DFT results

Formula & Symmetry & Case & Theory & Mean atomic volume [Å³ per atom] & experiment \\
\hline
Hf$_{9}$N$_{8}$Te$_{8}$ & Pmm2 & - & r2SCAN meta-GGA & 22.6 & - \\
Cu3Re2O9 & P21/m & - & r2SCAN meta-GGA & 14.5 & - \\
AsBi & R32 & no spin & r²SCAN+rVV10 & 30.4 & - \\
B$_{2}$LaLuO$_{6}$ & P2$_{1}$/m & - & r2SCAN meta-GGA & 11.7 & - \\
C$_{3}$Mo$_{4}$ & P6$_{3}$/mmc & no spin & r2SCAN meta-GGA & 11.2 & - \\
La$_{2}$Th & P6/mmm & - & r²SCAN+rVV10 & 33.9 & - \\
Re$_{26}$Ta$_{27}$ & Pm$\bar{3}$m & no spin & r2SCAN meta-GGA & 16.4 & - \\
NaO$_{3}$Ru & P$\bar{3}$1c & - & r2SCAN meta-GGA & 12.3 & - \\
FeNiP$_{6}$ & Pna2$_{1}$ & - & r2SCAN meta-GGA & 14.0 & - \\
YAuS2 & R-3m & - & r²SCAN+rVV10 & 26.3 & - \\
Ba$_{7}$BiZn$_{2}$ & P1 & - & r2SCAN meta-GGA & 48.6 & - \\
Ba7Bi2V6O25 & P1 & - & r2SCAN meta-GGA & 15.4 & - \\
B$_{12}$MgSi$_{2}$ & Pnma & - & r2SCAN meta-GGA & 9.4 & volume = 9.35 Å³/atom (diffraction) \\
FeGe & P63/mmc & - & r2SCAN meta-GGA & 14.5 & FeGe (P213): volume = 12.89 Å³/atom (diffraction) \\
CCu$_{6}$Ge$_{5}$O$_{18}$ & P1 & - & r²SCAN+U & 16.1 & - \\
BiO$_{6}$Y$_{3}$ & R$\bar{3}$ & - & r2SCAN meta-GGA & 14.9 & - \\
Ba$_{4}$NpO$_{12}$Sc$_{3}$ & Im$\bar{3}$m & no spin & r2SCAN meta-GGA & 14.7 & - \\
AlZr2Se2 & I4/mmm & - & r²SCAN+rVV10 & 20.2 & - \\
Ni$_{5}$Zr & P6/mmm & - & r2SCAN meta-GGA & 12.5 & - \\
BaCdO$_{2}$ & Pnma & - & r2SCAN meta-GGA & 16.9 & volume = 16.86 Å³/atom (diffraction) \\
Au$_{8}$Co$_{7}$MnO$_{16}$ & C2/m & - & r²SCAN+U & 11.2 & - \\
BrF$_{5}$Sc$_{2}$ & P4/mmm & - & r2SCAN meta-GGA & 18.9 & - \\
Ni30OsSi9 & C2/m & - & r2SCAN meta-GGA & 10.6 & - \\
Mg2AsN3 & Cc & - & HSE06 hybrid DFT & 12.0 & - \\
Cu$_{5}$Pt$_{3}$ & P6$_{3}$/mmc & - & r2SCAN meta-GGA & 13.2 & - \\
delafossite YCuO2 & R-3m & - & optB86b-vdW & 15.3 & - \\
Co$_{4}$InNb & F$\bar{4}$3m & - & r2SCAN meta-GGA & 13.3 & - \\
Ga$_{3}$Ni$_{4}$Si & R3 & - & r2SCAN meta-GGA & 11.9 & - \\
AsIn$_{2}$O$_{8}$V & Amm2 & - & B3LYP & 13.9 & - \\
BaSr11Fe8O24 & P4mm & - & r²SCAN+U & 14.0 & - \\
Ba$_{2}$Pt & P$\bar{3}$m1 & - & r²SCAN+rVV10 & 44.6 & - \\
Mg$_{2}$S$_{4}$Sn & Fd$\bar{3}$m & - & r²SCAN+rVV10 & 21.0 & - \\